DFT results

formula & symmetry & system & theory & remark & result & experimental value \\
\hline
Ag2ZnSn & Cmmm & - & DFT-HSE06 & doubtful: it relaxed to a cell whose proportions differ from the given one's by over 8% & computed band gap 0.00 eV & - \\
RhCu4 & I4/m & - & MACE-MPA-0 (machine-learned potential) & - & formation energy 0.02 eV per atom & - \\
Lu3H3I2ClBr3 & Cm & - & HSE06+D3(BJ) & doubtful & mean electron effective mass 0.70 electron masses & - \\
tetragonal LaNi2Ga2 & I4/mmm, #139 & - & DFT (LDA) & - & density of states within about 0.2 eV of the Fermi level 0.806 states/eV per atom & - \\
hexagonal ordered Mg0.75Zn0.25O & P-6m2, #187 & at a pressure of 6 GPa & DFT (LDA) & - & volume 10.3 Å³ per atom & - \\
trigonal Ti3RuAl2N2 & P3m1, #156 & - & PET-MAD-S 1.6 (machine-learned potential) & without LO-TO splitting & highest zone-center phonon frequency 596 cm⁻¹ & - \\
tetragonal HfThCl8 & I-4m2, #119 & - & PBE0+SOC & doubtful: it includes the strain energy of another functional's geometry & energy of mixing from ThCl4 and HfCl4 in the I41/amd structure 17.13 meV/atom & - \\
tetragonal WPt2Cu & P4/mmm, #123 & under biaxial strain of +1.5% in the (100) plane & DFT-HSE06 & without LO-TO splitting & highest zone-center phonon frequency 197 cm⁻¹ & - \\
monoclinic CaZnCdGaAl & C2, #5 & - & rVV10 & doubtful: it includes the strain energy of another functional's geometry & energy of mixing from CaZn2GaAl and CaCd2GaAl in the Imm2 structure 14.30 meV/atom & - \\
trigonal ZrRuBr6 & P31m, #157 & - & vdW-DF2 & without LO-TO splitting & highest zone-center phonon frequency 232 cm⁻¹ & - \\
CsTaF3 & Pm-3m & - & DFT-PBEsol & doubtful: the cells may be in different spin or electronic states, so their differences needn't come from the stated change & highest zone-centre vibration of the computed cell 416.9 cm⁻¹ & - \\
orthorhombic MgCd2Se2Te & Imm2, #44 & - & mBJ & - & computed smallest direct gap 2.232 eV & - \\
triclinic ordered KCaI2.5Br0.5 & P1, #1 & - & DFT-r2SCAN & - & formation energy -1.99 eV per atom & - \\
monoclinic ordered SnTeSe0.5S0.5 & Pm, #6 & - & DFT-HSE06 & doubtful: it includes the strain energy of another functional's geometry & formation energy -0.20 eV per atom & - \\
Nb3In & Pm-3n & at 6 GPa & MS0 & - & volume 17.8 Å³ per atom & Nb3In (Pm-3n) at ambient pressure: volume = 18.64 Å³/atom (diffraction) \\
orthorhombic ordered Cd0.5Hg0.5S0.5Te0.5 & Pmm2, #25 & under biaxial strain of +0.8% in the (001) plane & Stillinger-Weber (force field) & - & volume 29.2 Å³ per atom & - \\
tetragonal NaH2N & P-42_1m, #113 & under biaxial strain of -0.5% in the (001) plane & HSE06+D3 & - & computed smallest direct gap 4.072 eV; energy relative to the unstrained cell 0.133 meV/atom; mean in-plane stress, positive in tension -0.280 GPa & - \\
antiperovskite Sc3SnC & - & - & LAK & - & density of states within about 0.2 eV of the Fermi level 0.474 states/eV per atom & - \\
rhombohedral tungsten diboride & R-3m, #166 & - & BEEF-vdW & - & volume 9.2 Å³ per atom & WB2 (P6/mmm): volume = 8.03 Å³/atom (diffraction) \\
SnPtSe4 & Imma & - & DFT-r2SCAN & - & volume 25.6 Å³ per atom & - \\
orthorhombic HfTa3Si2 & Fmm2, #42 & - & r2SCAN+SOC & - & formation energy -0.65 eV per atom & - \\
trigonal LiSrZnF6 & P312, #149 & - & DFT-HSE06 & - & volume 13.6 Å³ per atom & - \\
cubic NaMgAs & F-43m, #216 & - & DFT-r2SCAN & - & mean lattice thermal conductivity at 300 K 5.475 W/(m K); mean lattice thermal conductivity at 300 K with a single isotope of each element 5.520 W/(m K) & - \\
tetragonal Sr2CaLaIr & P4/mmm, #123 & - & WC & - & density of states within about 0.2 eV of the Fermi level 0.744 states/eV per atom & - \\